DFT results

Calculations on Ga1 In6 P2 Sb5 (R3m) (at a pressure of 6 GPa) with PBEsol yield a volume per atom of 28.2 Å³ per atom.
Calculations on copper hafnium telluride (Cu2HfTe3) (P2_1/m) with r2SCAN+D3(BJ) yield a volume per atom of 25.5 Å³ per atom. When Cu2HfTe3 (C2/m) is measured, the volume is 24.42 Å³/atom (diffraction).
With PBEsol, we obtain for the Co-Pt-Ni compound Co2Pt2Ni (Imm2) (biaxially strained by -1.5% in the (001) plane) a volume per atom of 12.3 Å³ per atom.
With HSE06, we obtain for chalcopyrite BeCN2 a volume per atom of 6.0 Å³ per atom.